{"compound": "Pb2Pa2O7", "space_group": "Cmmm", "method": "DD-RSH-CAM with spin-orbit coupling", "calculated electronic band gap [eV]": 3.71}
{"compound": "HfZrAs", "space_group": "Pnma", "method": "DFT (r2SCAN)", "r²SCAN ΔE_ads(H) [eV]": -1.35, "DFT-r2SCAN OH adsorption energy [eV]": -2.584, "E_ads(H) − E_ads(OH) (r²SCAN) [eV]": 1.24}
{"compound": "Al2GeSe(110)", "space_group": "I-42d", "method": "DFT (r2SCAN)", "remark": "on (110), next to Al and Ge", "adsorption energy ΔE_ads of H2 dissociated into neighboring fragments, calculated with r2SCAN [eV]": -0.96}
{"compound": "RbSr2Nb3O10", "space_group": "P4/mbm", "method": "a fit to the RPA's screening (on r2SCAN's bands)", "screening parameter μ [Å⁻¹]": 1.36}
{"compound": "KMgBi", "space_group": "P4/nmm", "method": "DFT (r2SCAN)", "ΔE_f [eV/atom]": -0.63}
{"compound": "Mn2FeCo", "space_group": "F-43m", "method": "DFT (r2SCAN)", "calculated density [g/cm^3]": 7.39, "energy above the convex hull of competing phases [meV/atom]": 207, "cohesive energy [eV/atom]": 3.93, "D(E_F) [per eV per atom]": 0.87}
{"compound": "LaMg6Zn4", "space_group": "P-6m2", "system": "(21-30) surface", "method": "DFT (r2SCAN)", "surface energy σ [J m-2]": 0.98}
{"compound": "Sr3Hf2O7(010)", "space_group": "Ccce", "method": "DFT (r2SCAN)", "ionization potential (IP) [eV]": 4.36}
{"compound": "alpha-lithium boronitride", "method": "r2SCAN+rVV10, without spin-orbit coupling, over all directions", "conduction-band effective mass [m₀]": 0.75}
{"compound": "Fe5Ge2", "space_group": "C2/m", "system": "double counting: fixed, kelvin: 600", "method": "r2SCAN+DMFT at 600 K with a fixed double counting, paramagnetic", "band gap of the paramagnetic state from DMFT [eV]": 0.0, "largest long-lived local moment along one axis in paramagnetic DMFT [μ_B]": 1.66, "largest single-axis instantaneous local moment from dynamical mean-field theory [μ_B]": 2.26}
{"compound": "Mg4VO5", "space_group": "C2/m", "method": "the RPA on the spins' coupling (on r2SCAN+U's orbitals)", "E_AFM − E_FM (RPA) [meV per magnetic atom]": -134}
{"compound": "MgNi2P", "space_group": "Pnma", "method": "DFT (r2SCAN)", "calculated density [g/cm^3]": 5.71, "energy above the convex hull of competing phases [meV/atom]": -14, "cohesive energy [eV/atom]": 4.18, "D(E_F) [per eV per atom]": 0.35}
{"compound": "YMgAu", "space_group": "P-62m", "method": "DFT (r2SCAN)", "volume [Å3/atom]": 22.6}
{"compound": "La3Pd4(41-50)", "space_group": "R-3", "method": "r2SCAN+rVV10", "WF [eV]": 3.04}
{"compound": "strontium selenate (SrSeO4)", "space_group": "P2_1/c", "method": "hybrid DFT (HSE06)", "net magnetic moment μ [μB/atom]": 0.00}
{"compound": "Hf6Pb2Si", "space_group": "P-62m", "method": "DFT (r2SCAN)", "elongation of the Wulff shape": 1.16, "equilibrium morphology flatness": 1, "largest {hkl} Wulff area fraction [%]": 41.2, "area-averaged γ of the equilibrium crystal shape (ECS) [J m-2]": 1.76, "formation energy at a particle size of 5 nm [eV/atom]": -0.096, "sphericity of the Wulff shape": 0.96}
{"compound": "WTe3O12", "space_group": "P-1", "method": "hybrid DFT (HSE06)", "calculated electronic band gap [eV]": 3.55}
{"compound": "beta-chromic arsenate", "method": "r2SCAN+rVV10", "volume [Å3/atom]": 11.0}
{"compound": "Ti2CuSi2", "space_group": "P4/mbm", "method": "r2SCAN, harmonic", "min. optical phonon freq. at Γ (DFT-r2SCAN, neg. if imag.) [cm^-1]": 115, "highest Γ-point phonon frequency without LO-TO splitting (r2SCAN) [cm^-1]": 502, "lowest wavenumber of the cell-doubling phonons calculated with r2SCAN (negative if imaginary) [cm^-1]": -54, "largest imaginary phonon frequency (r2SCAN, given as negative, 0 if none) [cm^-1]": -54, "maximum phonon frequency (r2SCAN) [cm^-1]": 502}
{"compound": "Lu2CoAl4Ge2(001)", "space_group": "I4/mmm", "system": "ISPIN = 1", "method": "DFT (r2SCAN)", "surface energy σ [J m-2]": 1.09}
{"compound": "strontium magnesium tungstate (Sr2MgWO6)", "space_group": "I4/m", "method": "r2SCAN+rVV10", "calculated electronic band gap [eV]": 3.45, "experimental value": "optical gap 3.6 eV (at room temperature, from the onset of optical absorption)"}
{"compound": "cubic Zn2Ti3O8", "system": "point defect Li_Zn", "method": "the study of a defect (r2SCAN, against HSE06's band edges, with one trapped carrier's self-interaction removed)", "mid-gap defect formation energy in the most favourable chemical-potential limit [eV]": 0.66, "E_form (lowest-energy defect site, midgap E_F, growth conditions favouring the defect) [eV]": 0.66}
{"compound": "PrHf2F11", "space_group": "Ibam", "method": "G0W0 from r2SCAN, before the exciton", "remark": "4f levels left out", "one-shot GW bandgap before subtracting the exciton binding energy [eV]": 11.21}
{"compound": "Pd8Ge3", "space_group": "P-3", "method": "DFT (r2SCAN)", "ΔE_f [eV/atom]": -0.46}